Calculated properties

Task: estimate the PBEsol0+SOC result for triclinic Cu2InAlS3Se (P1).
Answer: V/N 20.1 A^3/atom

Q: What does HSE06 give for Al3InSe4 (Pm-3m)?
A: The V/N is 21.4 A^3/atom.

Q: What does PET-OMat-S (machine-learned potential) give for Al2PSb (R3m) (+1.2% biaxial strain in the (0001) plane)?
A: The V/N is 25.7 A^3/atom.

Q: What does PBEsol give for tetragonal B3N2P (I-4m2) (at 6 GPa)?
A: The V/N is 7.4 A^3/atom.

Q: What does r2SCAN+D3(BJ) give for rhombohedral lanthanum(II) bromide (LaBr2) (R3m) ((0001)-plane biaxial strain: +1.2%)?
A: The V/N is 34.3 A^3/atom.
In experiments on unstrained LaBr2 (P63/mmc), the volume is 33.71 Å³/atom (diffraction).

Task: estimate the SevenNet-l3i5 (machine-learned potential) result for rhombohedral NiVF6 (R-3) (remark: not the ground state).
Answer: V/N 13.7 A^3/atom

Task: estimate the PBEsol result for monoclinic Na2LiAgBe4Sb4 (C2/m).
Answer: V/N 19.9 A^3/atom

Q: What does PBEsol give for orthorhombic BaSrSnGe (Amm2)?
A: The V/N is 33.0 A^3/atom.